First-principles data

Within r²SCAN, W6Mo (R-3) is found to have a formation energy of 0.00 eV per atom.

Within r2SCAN+rVV10, a neutral Se vacancy defect in tetragonal ordered ZnTe<sub>0.8</sub>Se<sub>0.2</sub> (I-4, tetragonal) (Se-rich) is found to have a formation energy of 3.91 eV.

monoclinic ordered Sr<sub>0.75</sub>Ca<sub>0.25</sub>TiO<sub>3</sub> (Pm, monoclinic) was studied in HSE06, where its density equals 4.87 g/cm³ and its energy above competing phases equals 9 meV/atom.

Within r2SCAN+rVV10, tetragonal YMnB (yttrium manganese boride) (P4/nmm, tetragonal) is found to have a volume of 16.6 Å³ per atom.

Within HSEsol, Tl24MgZn7Cl40 (I-4m2) is found to have a computed band gap of 4.00 eV.

a (100)-oriented tetragonal Pd-Cd compound PdCd surface (P4/mmm, tetragonal) was studied in r²SCAN, where its work function equals 3.98 eV.

orthorhombic Mg<sub>2</sub>ZrO<sub>4</sub> (magnesium zirconium oxide) (Imma, orthorhombic) was studied in r²SCAN, where its shear modulus equals 75 GPa and its Young's modulus equals 191 GPa.

Experimentally, Mg(OH)F (phase not stated) has a density of 2.743 g/cm³ (X-ray density, X-ray cell volume). Within r²SCAN, orthorhombic Mg(OH)F (Pnma, orthorhombic) is found to have a density of 2.81 g/cm³, an energy above competing phases of -5 meV/atom and a cohesive energy of 4.56 eV/atom.

Within r²SCAN, rhombohedral Sc-Rh-Ga compound Sc<sub>3</sub>Rh<sub>4</sub>Ga (R-3m, rhombohedral) is found to have a bulk modulus of 163 GPa.

Within r²SCAN, a (111)-oriented tetragonal Sr-Mg-Zn compound SrMg<sub>8</sub>Zn<sub>4</sub> surface (I4/mmm, tetragonal) is found to have a surface energy of 0.81 J/m².

A (20-1) slab of monoclinic K<sub>4</sub>Nb<sub>2</sub>O<sub>7</sub> (potassium niobium oxide) (C2/m, monoclinic) was studied in r²SCAN, where its ionization potential equals 5.09 eV.

monoclinic AlIrO<sub>4</sub> (aluminum iridium oxide) (P2<sub>1</sub>/c, monoclinic) was studied in r²SCAN, where its bulk modulus equals 248 GPa.

In the lab, ZnTe (F-43m) shows an electronic permittivity of 7.28. Within r²SCAN, sphalerite ZnTe is found to have an electronic permittivity by r2SCAN of 7.84.

Within PET-OMat, tetragonal Sc<sub>5</sub>Te<sub>4</sub> (scandium telluride) (I4/m, tetragonal) (temperature: 1600) is found to have a difference between the largest and the smallest expansion along the cell's axes, from 300 K to 1600 K, in dynamics under a universal potential of 3.5 10⁻⁶/K.

a (100)-oriented tetragonal Sr-Ag-In compound SrAg<sub>4</sub>In<sub>8</sub> surface (I4/mmm, tetragonal) (slab: large) was studied in RPBE (remark: relaxed again to a volume 9% larger than its try's), where its adsorption energy of H by RPBE equals 0.20 eV, its adsorption energy of CO by RPBE equals -0.30 eV and its adsorption energy of H less that of CO by RPBE equals 0.50 eV.

Within HSE06, monoclinic SrSbO<sub>3</sub> (P2<sub>1</sub>/c, monoclinic) is found to have a volume of 14.2 Å³ per atom.

Cu on the In site in rhombohedral ordered In<sub>0.2</sub>Ga<sub>0.8</sub>Sb (R3m, rhombohedral) was studied in the study of a defect (r2SCAN+rVV10, against HSE06's band edges), where its defect's formation energy in mid-gap, under the growth that favours it equals 0.53 eV.

Within r2SCAN+D4, monoclinic ThCCl (C2/m, monoclinic) is found to have an elongation of the equilibrium shape of 1.17, a flatness of the equilibrium shape of 8.469, a share of the equilibrium shape on its main form of face of 82 %, a mean surface energy of the equilibrium shape of 0.25 J/m² and a sphericity of the equilibrium shape of 0.46.

Within a search for surface states (r2SCAN+rVV10), defect chalcopyrite CdAl<sub>2</sub>Te<sub>4</sub> (face: (1 0 2)) is found to have a computed part of the gap that surface states fill of 0.81 eV, a computed reach of filled surface states into the gap of 0.60 eV and a computed reach of empty surface states into the gap of 0.21 eV.

K8Li8Pb7AlF48 (C2) was studied in PBE0, where its formation energy equals -2.56 eV per atom.

tetragonal HfVGe (hafnium vanadium germanide) (I4/mmm, tetragonal) was studied in r²SCAN, where its largest atomic moment equals 1.13 μB, its magnetisation equals 0.00 T, its size of the spin polarisation at Fermi level equals 0.00 % and its lead of parallel spins over the best other order equals -32 meV per magnetic atom.

double perovskite LiLa<sub>2</sub>MoO<sub>6</sub> was studied in r²SCAN, where its bulk modulus equals 105 GPa.

Within r2SCANh, Mg18Zn18OSe17S18 (P3m1) is found to have a formation energy of -1.29 eV per atom.

A (100) slab of orthorhombic Ca<sub>3</sub>Ga<sub>2</sub>Ge<sub>3</sub> (calcium gallium germanide) (Pnma, orthorhombic) was studied in r²SCAN, where its surface energy equals 0.71 J/m².

tetragonal ordered Mg<sub>0.5</sub>Cd<sub>0.5</sub>S (P-4m2, tetragonal) was studied in r2SCAN+rVV10, where its density equals 3.52 g/cm³, its energy above competing phases equals 31 meV/atom and its cohesive energy equals 3.54 eV/atom.

Within r2SCAN+rVV10, tetragonal Zn<sub>2</sub>BeSe<sub>3</sub> (zinc beryllium selenide) (I-4m2, tetragonal) is found to have a density of 5.07 g/cm³, an energy above competing phases of 24 meV/atom and a cohesive energy of 3.40 eV/atom.

FeZrF6 (P-1) was studied in r2SCAN+U, where its shear modulus equals 14 GPa and its Young's modulus equals 27 GPa.

A (001) slab of monoclinic LiCd<sub>2</sub>InSe<sub>4</sub> (lithium cadmium indium selenide) (Cm, monoclinic) was studied in r²SCAN, where its surface energy equals 0.32 J/m².

A neutral Te vacancy in K2SiTe5 (I4/mcm) was studied in r²SCAN, where its change of the net moment by a vacancy equals 0.00 μB.

a (112)-oriented orthorhombic Fe-Pt compound Fe<sub>5</sub>Pt surface (Cmmm, orthorhombic) was studied in r²SCAN, where its surface energy equals 2.55 J/m².

Within r2SCANh, cubic PbCd<sub>12</sub>Zn<sub>3</sub>S<sub>16</sub> (lead cadmium zinc sulfide) (I-43m, cubic) is found to have a net magnetic moment of 0.00 μB per atom.

Nb2NdO6F (110) (Imma) (atoms: as cut) was studied in r2SCAN+rVV10 (remark: 4f levels left out), where its semilocal ionisation energy equals 8.45 eV and its semilocal electron affinity equals 5.48 eV.